First-principles data

According to DFT-r2SCAN, Sr2Ir4SnSb3 in P-4m2 has a cell volume per atom of 21.9 Å³ per atom.

At the r2SCAN+rVV10 level, orthorhombic CaI3K in Cmcm shows a cell volume per atom of 39.3 Å³ per atom.

At the r2SCAN+U level, triclinic F8MoSn2Tl in P-1 shows a cell volume per atom of 17.0 Å³ per atom.

At the r2SCAN+rVV10 level, C4H11ClSi in Pna21 shows a cell volume per atom of 10.1 Å³ per atom. In experiments on it, the volume is 10.95 Å³/atom (160 K, diffraction).

According to r2SCAN+rVV10, monoclinic ClH6N2Zn in C2/c has a cell volume per atom of 11.7 Å³ per atom.

According to r2SCAN+rVV10, triclinic C14H20O6 in P-1 has a cell volume per atom of 8.8 Å³ per atom. In experiments on it, the volume is 9.40 Å³/atom (294 K, diffraction).

At the DFT-r2SCAN level, monoclinic Cu2SeTe2Zr in C2/m shows a cell volume per atom of 24.6 Å³ per atom.

According to DFT-r2SCAN, monoclinic F4OZn3 in Cc has a cell volume per atom of 11.6 Å³ per atom.